Simulation summary

K$_4$P$_3$Br$_3$ (space group Cm) (at 1.5 GPa) was studied in DFT (PBE), where its lattice constant a equals 10.62 Å, its lattice constant b equals 7.674 Å, its lattice constant c equals 9.049 Å, its density equals 2.296 g/cm³, its mean distance to the nearest neighbour equals 2.781 Å and its shortest distance from K to its first shell of neighbours equals 3.076 Å.
bismuth cobaltite (BiCoO$_3$) (space group R3c) was studied in DFT (PBEsol), where its lattice constant a equals 5.406 Å, its lattice constant c equals 12.86 Å, its density equals 9.668 g/cm³, its mean distance to the nearest neighbour equals 2.008 Å, its shortest distance from Co to its first shell of neighbours equals 1.920 Å and its longest distance from Co to its first shell of neighbours equals 1.954 Å.
Within DFT (PBEsol), WTaGe$_2$Si$_2$ (space group C2/m) (+2% biaxial strain in the (010) plane) is found to have a lattice constant a of 8.945 Å, a lattice constant b of 3.228 Å, a lattice constant c of 6.691 Å, a density of 10.49 g/cm³, a mean distance to the nearest neighbour of 2.691 Å and a shortest distance from Si to its first shell of neighbours of 2.689 Å.
La$_2$AsF$_2$Cl (space group P4mm) was studied in DFT (PBE), where its lattice constant a equals 4.216 Å, its lattice constant c equals 6.992 Å, its density equals 5.693 g/cm³ and its mean distance to the nearest neighbour equals 2.697 Å.
VZr$_2$N$_3$ (space group C2/m) (+1% biaxial strain in the (001) plane) was studied in DFT (PBEsol), where its lattice constant a equals 13.61 Å, its lattice constant b equals 3.183 Å, its lattice constant c equals 3.176 Å, its density equals 6.837 g/cm³, its mean distance to the nearest neighbour equals 2.140 Å and its shortest distance from N to its first shell of neighbours equals 2.112 Å.
Within DFT (PBE), In2AlN3 (space group Cmc21) (+2% biaxial strain in the (001) plane) is found to have a lattice constant a of 3.469 Å, a lattice constant b of 18.26 Å, a lattice constant c of 5.437 Å, a density of 5.758 g/cm³, a mean distance to the nearest neighbour of 2.059 Å and a shortest distance from Al to its first shell of neighbours of 1.919 Å.
Within DFT (PBE), hexagonal tungsten disilicide (space group P6$_2$22) is found to have a lattice constant a of 4.619 Å, a lattice constant c of 6.651 Å, a density of 9.732 g/cm³, a mean distance to the nearest neighbour of 2.581 Å and a shortest distance from W to another atom of 2.593 Å. Measurements on it find a = 4.614, c = 6.414 Å (CrSi2 type, hexagonal, 300 K) and a density of 10.12 g/cm³ (CrSi2 type (C40), X-ray density).
ordered Sn$_{1.5}$Ge$_{0.5}$C (space group P6$_3$mc) (+3% biaxial strain in the (11-20) plane) was studied in DFT (PBEsol), where its lattice constant a equals 3.820 Å, its lattice constant c equals 19.80 Å, its density equals 6.171 g/cm³, its mean distance to the nearest neighbour equals 2.287 Å, its shortest distance from Ge to its first shell of neighbours equals 2.553 Å and its longest distance from Ge to its first shell of neighbours equals 2.734 Å.
cesium hexaiodostannate(IV) (Cs$_2$SnI$_6$) (space group Fm-3m) was studied in DFT (PBEsol), where its lattice constant a equals 11.56 Å, its density equals 4.932 g/cm³, its mean distance to the nearest neighbour equals 3.142 Å, its shortest distance from Cs to its first shell of neighbours equals 4.086 Å and its longest distance from Cs to its first shell of neighbours equals 4.086 Å. When Cs2SnI6 (Fm-3m) is measured, a = 11.628 Å (cubic, powder, 298 K, XRD Rietveld refinement).
Nb4TaVC2N4 (space group Cm) (+2% uniaxial strain along [100]) was studied in DFT (r2SCAN), where its lattice constant a equals 6.027 Å, its lattice constant b equals 5.658 Å, its lattice constant c equals 7.760 Å, its density equals 8.746 g/cm³, its mean distance to the nearest neighbour equals 2.208 Å and its shortest distance from Ta to its first shell of neighbours equals 2.215 Å.
SnZrSe$_4$ (space group P-3m1) (+2% biaxial strain in the (0001) plane) was studied in r2SCAN+D3(BJ), where its lattice constant a equals 3.881 Å, its lattice constant c equals 12.24 Å, its density equals 5.470 g/cm³, its mean distance to the nearest neighbour equals 2.719 Å, its shortest distance from Se to its first shell of neighbours equals 2.710 Å and its longest distance from Se to its first shell of neighbours equals 2.728 Å.
Within DFT (PBEsol), TaV4N5 (space group R-3m) (at 8 GPa) is found to have a lattice constant a of 2.906 Å, a lattice constant c of 35.60 Å, a density of 8.699 g/cm³, a mean distance to the nearest neighbour of 2.043 Å and a mean distance from the V site to its 6 nearest neighbours of 2.033 Å.
Within DFT (PBEsol), Ta2O5 (space group Pmmn) (-2% biaxial strain in the (100) plane) is found to have a lattice constant a of 3.899 Å, a lattice constant b of 12.76 Å, a lattice constant c of 3.789 Å, a density of 7.788 g/cm³, a mean distance to the nearest neighbour of 1.922 Å and a shortest distance from Ta to its first shell of neighbours of 1.889 Å. Measurements on unstrained Ta2O5 (phase not stated) find a density of 8.24 g/cm³.
MnFe2Ni3 (space group Pmmm) (-3.6% biaxial strain in the (100) plane) was studied in DFT (PBEsol), where its lattice constant a equals 2.515 Å, its lattice constant b equals 3.415 Å, its lattice constant c equals 7.125 Å, its density equals 9.300 g/cm³, its mean distance to the nearest neighbour equals 2.373 Å and its shortest distance from Ni to its first shell of neighbours equals 2.368 Å.
Within DFT (PBE), VSi2 (space group Fddd) is found to have a lattice constant a of 4.546 Å, a lattice constant b of 8.025 Å, a lattice constant c of 8.410 Å, a density of 4.637 g/cm³ and a mean distance to the nearest neighbour of 2.470 Å. As measured, VSi2 (P6222) has a density of 4.6 g/cm³ (300 K).
Ga5Al3N8 (space group Cm) was studied in DFT (PBEsol), where its lattice constant a equals 10.24 Å, its lattice constant b equals 6.309 Å, its lattice constant c equals 7.487 Å, its density equals 5.097 g/cm³, its mean distance to the nearest neighbour equals 1.913 Å and its β of the conventional cell equals 133.1 °.
Within DFT (PBEsol), sodium lanthanum oxide (NaLaO$_2$) (space group R-3m) is found to have a lattice constant a of 3.645 Å, a lattice constant c of 16.57 Å, a density of 5.065 g/cm³ and a mean distance to the nearest neighbour of 2.472 Å.
ordered Au$_3$Sn$_{0.5}$Ge$_{0.5}$ (space group Pmm2) (-1.6% biaxial strain in the (001) plane) was studied in DFT (PBEsol), where its lattice constant a equals 4.764 Å, its lattice constant b equals 5.810 Å, its lattice constant c equals 5.121 Å, its density equals 16.09 g/cm³, its mean distance to the nearest neighbour equals 2.883 Å and its shortest distance from Sn to its first shell of neighbours equals 2.905 Å.
In6PAs5 (space group P3m1) was studied in DFT (r2SCAN), where its lattice constant a equals 4.296 Å, its lattice constant c equals 21.04 Å, its density equals 5.407 g/cm³, its mean distance to the nearest neighbour equals 2.621 Å, its shortest distance from P to its first shell of neighbours equals 2.563 Å and its longest distance from P to its first shell of neighbours equals 2.603 Å.
SrC2N2S2 (space group C2/c) (-1.6% uniaxial strain along [010]) was studied in DFT (PBEsol), where its lattice constant a equals 10.02 Å, its lattice constant b equals 6.414 Å, its lattice constant c equals 8.043 Å, its density equals 2.619 g/cm³, its mean distance to the nearest neighbour equals 1.520 Å and its shortest distance from C to its first shell of neighbours equals 1.188 Å. Measurements on SrC2N2S2 (C2/c) find a = 9.855, b = 6.629, c = 8.196 Å (diffraction, on the paper's own axes).
Within DFT (PBE), L21 Zn$_2$CuAu is found to have a lattice constant a of 6.163 Å, a density of 11.10 g/cm³, a mean distance to the nearest neighbour of 2.669 Å, a shortest distance from Au to its first shell of neighbours of 2.669 Å and a longest distance from Au to its first shell of neighbours of 2.669 Å. When it is measured, a = 6.11 Å (diffraction).
ordered Sc$_{0.8}$Al$_{0.2}$N (space group R-3m) (-0.5% uniaxial strain along [11-20]) was studied in DFT (PBE), where its lattice constant a equals 3.142 Å, its lattice constant c equals 38.35 Å, its density equals 4.221 g/cm³, its mean distance to the nearest neighbour equals 2.203 Å, its shortest distance from Al to its first shell of neighbours equals 2.129 Å and its longest distance from Al to its first shell of neighbours equals 2.148 Å.
Fe$_2$Ca$_2$Li (space group C2/c) was studied in DFT (PBE), where its lattice constant a equals 9.704 Å, its lattice constant b equals 5.825 Å, its lattice constant c equals 8.221 Å and its β of the conventional cell equals 103.3 °.
Within DFT (PBE), Sc$_2$BiLaO$_6$ (space group P3m1) (at 2.5 GPa) is found to have a lattice constant a of 3.642 Å, a lattice constant c of 11.90 Å, a density of 6.481 g/cm³, a mean distance to the nearest neighbour of 2.202 Å, a shortest distance from La to its first shell of neighbours of 2.325 Å and a longest distance from La to its first shell of neighbours of 2.479 Å.
Within DFT (PBE), Ga$_5$AlP$_3$As$_3$ (space group P3m1) (at 4.5 GPa) is found to have a lattice constant a of 3.903 Å, a lattice constant c of 19.13 Å, a density of 4.560 g/cm³, a mean distance to the nearest neighbour of 2.373 Å and a mean distance from the Al site to its 4 nearest neighbours of 2.385 Å.
Si$_2$CGe (space group P3m1) (+2% biaxial strain in the (0001) plane) was studied in DFT (PBEsol), where its lattice constant a equals 3.560 Å, its lattice constant c equals 5.904 Å, its density equals 3.607 g/cm³, its mean distance to the nearest neighbour equals 2.062 Å, its shortest distance from Ge to its first shell of neighbours equals 2.145 Å and its longest distance from Ge to its first shell of neighbours equals 2.145 Å.
Within DFT (LDA), β-dimolybdenum nitride (+1% uniaxial strain along [001]) is found to have a lattice constant a of 4.178 Å, a lattice constant c of 7.987 Å, a density of 9.807 g/cm³, a mean distance to the nearest neighbour of 2.072 Å, a shortest distance from N to its first shell of neighbours of 2.072 Å and a longest distance from N to its first shell of neighbours of 2.091 Å. Experimentally, unstrained Mo2N (β, tetragonal, I41/amd) has a = 4.204 Å and a density of 9.3 g/cm³.
BaSrNBr (space group R3m) (+2.4% uniaxial strain along [0001]) was studied in DFT (PBEsol), where its lattice constant a equals 3.965 Å, its lattice constant c equals 23.36 Å, its density equals 4.995 g/cm³, its mean distance to the nearest neighbour equals 2.820 Å, its shortest distance from Br to its first shell of neighbours equals 3.218 Å and its longest distance from Br to its first shell of neighbours equals 3.517 Å.
Within DFT (PBEsol), NbTa$_2$VS$_8$ (space group Pmmm) is found to have a lattice constant a of 3.284 Å, a lattice constant b of 8.339 Å, a lattice constant c of 8.397 Å, a density of 5.503 g/cm³, a mean distance to the nearest neighbour of 2.381 Å and a shortest distance from S to its first shell of neighbours of 2.334 Å.
Within DFT (LDA), TiAlHf$_2$C$_4$ (space group Pmmm) (+1% uniaxial strain along [100]) is found to have a lattice constant a of 3.187 Å, a lattice constant b of 4.389 Å, a lattice constant c of 6.318 Å, a density of 9.017 g/cm³, a mean distance to the nearest neighbour of 2.195 Å and a shortest distance from Hf to its first shell of neighbours of 2.196 Å.
Al$_5$Zn$_2$ (space group C2/m) (-3% biaxial strain in the (001) plane) was studied in DFT (r2SCAN), where its lattice constant a equals 9.039 Å, its lattice constant b equals 2.759 Å, its lattice constant c equals 8.677 Å, its density equals 4.098 g/cm³, its mean distance to the nearest neighbour equals 2.748 Å and its shortest distance from Al to its first shell of neighbours equals 2.742 Å.
strontium zinc tungstate (Sr$_2$ZnWO$_6$) (space group P2$_1$/c) (-2% biaxial strain in the (001) plane) was studied in DFT (LDA), where its lattice constant a equals 5.450 Å, its lattice constant b equals 5.437 Å, its lattice constant c equals 9.704 Å, its density equals 7.268 g/cm³, its mean distance to the nearest neighbour equals 2.034 Å and its shortest distance from O to its first shell of neighbours equals 1.905 Å. Experimentally, Sr2ZnWO6 (P21/c) has a = 5.63, b = 5.606 Å (powder X-ray diffraction, on the paper's own axes).